Computed values

With DFT (r2SCAN), we obtain for In₅SnSb₂AsTe (No. 1) ((001)-plane biaxial strain: +1%) a cell length a of 6.568 Å, a cell length b of 8.031 Å, a c lattice constant of 7.906 Å, a volumetric mass density of 5.452 g/cc, an average nearest-neighbor distance of 2.761 Å and a shortest bond length from Sb to its first coordination sphere of 2.841 Å. Calculations on IrGa4Al (I4/mcm) with DFT (r2SCAN) yield a cell length a of 6.436 Å, a c lattice constant of 9.609 Å, a volumetric mass density of 8.311 g/cc, an average nearest-neighbor distance of 2.577 Å, a shortest bond length from Ir to its first coordination sphere of 2.402 Å and a distance from iridium to the furthest atom in its first coordination sphere of 2.664 Å. Calculations on Sr₁₂Si₃GeO₄ (No. 6) (-1.5% uniaxial strain parallel to [001]) with DFT (r2SCAN) yield a cell length a of 7.164 Å, a cell length b of 10.13 Å, a c lattice constant of 7.049 Å, a volumetric mass density of 4.130 g/cc, an average nearest-neighbor distance of 2.676 Å and a shortest bond length from Sr to its first coordination sphere of 2.542 Å. Calculations on SrPd₅Ge₂ (No. 71) (under 3 GPa pressure) with DFT (r2SCAN) yield a cell length a of 3.938 Å, a cell length b of 7.152 Å, a c lattice constant of 9.930 Å, a volumetric mass density of 9.085 g/cc, an average nearest-neighbor distance of 2.528 Å and a shortest bond length from Pd to its first coordination sphere of 2.422 Å. Calculations on PtNi2Si4 (R-3m) with DFT (r2SCAN) yield a cell length a of 3.669 Å, a c lattice constant of 24.44 Å, a volumetric mass density of 7.430 g/cc and an average nearest-neighbor distance of 2.341 Å. With DFT (PBEsol), we obtain for BaEu₂Cu₆Al₃ (No. 12) ((010)-plane biaxial strain: +3.6%) a cell length a of 7.633 Å, a cell length b of 12.51 Å, a c lattice constant of 5.919 Å, a volumetric mass density of 5.884 g/cc, an average nearest-neighbor distance of 2.602 Å and a shortest bond length from Cu to its first coordination sphere of 2.457 Å. With HSE06+D3, we obtain for Bi₂Sb₂STe₅ (No. 160) a cell length a of 4.252 Å, a c lattice constant of 61.06 Å, a volumetric mass density of 6.938 g/cc, an average nearest-neighbor distance of 2.980 Å, a shortest bond length from Bi to its first coordination sphere of 2.768 Å and a distance from bismuth to the furthest atom in its first coordination sphere of 3.205 Å. As measured, C28H30O2S2 (P-1) has a = 5.118, b = 7.873, c = 15.815 Å (single crystal, 293 K, single-crystal X-ray diffraction, on the paper's own axes). Calculations on C28H30O2S2 (P-1) (at 4 GPa) with HSE06+D3 yield a cell length a of 4.548 Å, a cell length b of 7.536 Å, a c lattice constant of 14.28 Å, a volumetric mass density of 1.586 g/cc, an average nearest-neighbor distance of 1.163 Å and a shortest bond length from O to its first coordination sphere of 1.215 Å. Calculations on Cd₄GeSiO₈ (No. 10) ((010)-plane biaxial strain: +1.6%) with hybrid DFT (HSE06) yield a cell length a of 5.553 Å, a cell length b of 2.946 Å, a c lattice constant of 9.794 Å, a volumetric mass density of 7.032 g/cc, an average nearest-neighbor distance of 1.992 Å and a shortest bond length from Si to its first coordination sphere of 1.761 Å. Calculations on Fe₃Co₃Pt₂ (No. 69) ((010)-plane biaxial strain: -0.75%) with DFT (PBEsol) yield a cell length a of 7.199 Å, a cell length b of 7.353 Å, a c lattice constant of 7.236 Å, a volumetric mass density of 12.74 g/cc, an average nearest-neighbor distance of 2.552 Å and a shortest bond length from Fe to its first coordination sphere of 2.552 Å. Calculations on SrTi2V2O9 (P1) with PBE+U yield a cell length a of 3.749 Å, a cell length b of 6.351 Å and a c lattice constant of 14.65 Å. With DFT (r2SCAN), we obtain for MgVF₆ (No. 139) a cell length a of 5.385 Å, a c lattice constant of 7.612 Å, a volumetric mass density of 2.847 g/cc and an average nearest-neighbor distance of 1.859 Å. With r2SCAN+D3(BJ), we obtain for Sb₈S₉ (No. 166) a cell length a of 3.926 Å, a c lattice constant of 96.11 Å, a volumetric mass density of 4.903 g/cc, an average nearest-neighbor distance of 2.723 Å, a shortest bond length from S to its first coordination sphere of 2.658 Å and a distance from sulfur to the furthest atom in its first coordination sphere of 2.893 Å. As measured, TiCoGe (Fe2P type, hexagonal, P-62m) at ambient pressure has a = 6.222, c = 3.727 Å (X-ray diffraction). With DFT (r2SCAN), we obtain for TiCoGe (No. 189) (under 10 GPa pressure) a cell length a of 6.065 Å, a c lattice constant of 3.636 Å, a volumetric mass density of 7.717 g/cc, an average nearest-neighbor distance of 2.414 Å, a shortest bond length from Co to its first coordination sphere of 2.340 Å and a distance from cobalt to the furthest atom in its first coordination sphere of 2.904 Å. When TiPtGe (Pnma) is measured, a = 6.381, b = 3.891, c = 7.503 Å (on the paper's own axes). Calculations on HT-TiPtGe ((001)-plane biaxial strain: -0.75%) with DFT (r2SCAN) yield a cell length a of 6.360 Å, a cell length b of 3.853 Å, a c lattice constant of 7.567 Å, a volumetric mass density of 11.30 g/cc, an average nearest-neighbor distance of 2.515 Å and a shortest bond length from Pt to its first coordination sphere of 2.446 Å. With DFT (r2SCAN), we obtain for CaPt₂AlSn (No. 129) a cell length a of 4.247 Å, a c lattice constant of 11.27 Å, a volumetric mass density of 9.411 g/cc, an average nearest-neighbor distance of 2.728 Å, a shortest bond length from Ca to its first coordination sphere of 3.265 Å and a distance from calcium to the furthest atom in its first coordination sphere of 3.660 Å. With DFT (r2SCAN), we obtain for MnPd3Ag4 (Immm) (spins alternating (001) planes) a cell length a of 4.083 Å, a cell length b of 3.919 Å, a c lattice constant of 16.07 Å, a volumetric mass density of 10.41 g/cc and an average nearest-neighbor distance of 2.781 Å. Calculations on TaTiSi₃C₅ (No. 8) (-2% uniaxial strain parallel to [001]) with DFT (r2SCAN) yield a cell length a of 10.51 Å, a cell length b of 3.195 Å, a c lattice constant of 7.835 Å, a volumetric mass density of 5.380 g/cc, an average nearest-neighbor distance of 1.912 Å and a shortest bond length from Ta to its first coordination sphere of 2.045 Å. With DFT (r2SCAN), we obtain for Ag₃SF₂ (No. 71) a cell length a of 3.438 Å, a cell length b of 5.038 Å, a c lattice constant of 11.01 Å, a volumetric mass density of 6.856 g/cc and an average nearest-neighbor distance of 2.383 Å. With DFT (r2SCAN), we obtain for Ir₂Rh₃Ag (No. 156) a cell length a of 2.732 Å, a c lattice constant of 13.48 Å, a volumetric mass density of 15.26 g/cc, an average nearest-neighbor distance of 2.675 Å, a shortest bond length from Rh to its first coordination sphere of 2.657 Å and a distance from rhodium to the furthest atom in its first coordination sphere of 2.874 Å. With DFT (r2SCAN), we obtain for PdPtCu2O4 (P2/m) a cell length a of 5.058 Å, a cell length b of 2.928 Å, a c lattice constant of 6.222 Å, a volumetric mass density of 9.225 g/cc, an average nearest-neighbor distance of 1.950 Å and an interaxial angle β in the conventional cell of 105.8 °. With DFT (PBEsol), we obtain for CsBe₄As₃ (No. 123) a cell length a of 3.781 Å, a c lattice constant of 10.25 Å, a volumetric mass density of 4.462 g/cc and an average nearest-neighbor distance of 2.442 Å. Calculations on NbCo₆Al₅ (No. 65) with DFT (PBEsol) yield a cell length a of 4.069 Å, a cell length b of 12.19 Å, a c lattice constant of 5.714 Å, a volumetric mass density of 6.816 g/cc and an average nearest-neighbor distance of 2.468 Å. In the lab, unstrained Mo2S3 (monoclinic, P21/m) shows a density of 5.91 g/cm³. With DFT (r2SCAN), we obtain for molybdenum(III) sulfide (Mo₂S₃) (No. 11) (+0.5% uniaxial strain parallel to [010]) a cell length a of 6.136 Å, a cell length b of 3.222 Å, a c lattice constant of 8.683 Å, a volumetric mass density of 5.716 g/cc, an average nearest-neighbor distance of 2.383 Å and a shortest bond length from S to its first coordination sphere of 2.321 Å. With DFT (PBEsol), we obtain for Sr₄Al₂Ge₂BiAs (No. 6) a cell length a of 7.743 Å, a cell length b of 4.269 Å, a c lattice constant of 9.574 Å, a volumetric mass density of 4.538 g/cc, an average nearest-neighbor distance of 2.739 Å and an interaxial angle β in the conventional cell of 105.5 °. Calculations on Mg6Te5Se (C2/m) with hybrid DFT (HSE06) yield a cell length a of 7.176 Å, a cell length b of 12.43 Å, a c lattice constant of 7.168 Å, a volumetric mass density of 4.754 g/cc, an average nearest-neighbor distance of 2.857 Å and an interaxial angle β in the conventional cell of 109.5 °. With DFT (r2SCAN), we obtain for Ga₇N₃Sb₂As₂ (No. 1) a cell length a of 6.434 Å, a cell length b of 6.463 Å, a c lattice constant of 6.464 Å, a volumetric mass density of 5.972 g/cc and an average nearest-neighbor distance of 2.174 Å. Calculations on iron(II) diphosphate (Fe₂P₂O₇) (No. 12) (-0.5% uniaxial strain parallel to [010]) with hybrid DFT (HSE06) yield a cell length a of 6.518 Å, a cell length b of 7.942 Å, a c lattice constant of 4.742 Å, a volumetric mass density of 3.934 g/cc, an average nearest-neighbor distance of 1.613 Å and a shortest bond length from O to its first coordination sphere of 1.515 Å. With DFT (PBEsol), we obtain for Ta₅VPt₂ (No. 115) (antiferromagnetic order between adjacent (001) planes) a cell length a of 5.108 Å, a c lattice constant of 5.031 Å, a volumetric mass density of 17.03 g/cc and an average nearest-neighbor distance of 2.607 Å. With DFT (r2SCAN), we obtain for Ba4AsS3 (Pm-3m) (+3.6% biaxial strain in the (111) plane) a cell length a of 6.568 Å, a volumetric mass density of 4.237 g/cc, an average nearest-neighbor distance of 3.284 Å, a shortest bond length from Ba to its first coordination sphere of 3.284 Å, a distance from barium to the furthest atom in its first coordination sphere of 3.284 Å and a perpendicular strain ε⊥ along the (111) normal of -3.559 %. Measurements on C14H8S6 (P21/c) find a = 7.829 Å (single crystal, 298.1 K, single-crystal X-ray diffraction, on the paper's own axes). With r2SCAN+D3(BJ), we obtain for C₁₄H₈S₆ (No. 14) (under 1 GPa pressure) a cell length a of 7.492 Å, a cell length b of 5.907 Å, a c lattice constant of 30.85 Å, a volumetric mass density of 1.819 g/cc, an average nearest-neighbor distance of 1.278 Å and a shortest bond length from C to its first coordination sphere of 1.075 Å. With DFT (r2SCAN), we obtain for In2SbAs (P-6m2) (at 2 GPa) a cell length a of 4.053 Å, a c lattice constant of 21.19 Å, a volumetric mass density of 7.046 g/cc, an average nearest-neighbor distance of 2.892 Å, a shortest bond length from As to its first coordination sphere of 2.809 Å and a distance from arsenic to the furthest atom in its first coordination sphere of 2.900 Å.